O8 Ti1 V2 W1 (Pm); hybrid DFT (HSE06); calculated VBM–CBM gap 0.00 eV
Al1 C1 Ga1 O1 (P3m1); LAK (remark: doubtful: it includes the strain energy of another functional's geometry); ΔHf -0.98 eV atom⁻¹
S2 Sn1 (Fd-3m), (001) biaxial strain, ε = +0.5%; DFT (PBEsol); E(ε) − E(0) 0.243 meV/atom; mean in-plane normal stress in the tension-positive convention 0.325 GPa
In2BSbAs2 (Imm2); DFT (PBEsol); first-shell B bond distance (max.) 2.076 angstrom
Al2 O3 (R3m); rigid-ion Morse (force field); mean atomic volume 8.8 Å^3/atom [measured: Al2 O3 (R-3c): volume = 8.49 Å³/atom (298 K, diffraction)]
Ba1 O6 Sr1 Zr2 (P4/mmm), ε_biax = -4.5% in the (001) plane, all other strains zero; DFT (LDA); mean nearest-neighbour (NN) spacing 2.145 angstrom; smallest first-neighbour distance of zirconium 1.964 angstrom; first-shell Zr bond distance (max.) 2.083 angstrom
NiAs-type CrSb, initial structure: Pnma; DFT (r2SCAN) (remark: doubtful: it includes the strain energy of another functional's geometry); total-energy difference E − E_P63/mmc -0.43 meV/atom
Hf1 O6 Sr2 Zr1 (I4/m); hybrid DFT (HSE06); calculated VBM–CBM gap 5.50 eV
As1 N2 V6 (P312); DFT (LDA); ΔHf -0.68 eV atom⁻¹
V2O5 (C2/m); PBE+U (remark: doubtful: it relaxed to a cell whose proportions differ from the given one's by over 8%); electron band mass 3.07 mₑ
Al4 Cu1 Rh1 (P4/mmm), pressurized to 9 GPa; DFT (PBEsol); mean atomic volume 15.2 Å^3/atom
Fe1 O6 Os1 Sr2 (I4/mmm); DFT (r2SCAN); highest spin moment of any atom 4.060 Bohr magnetons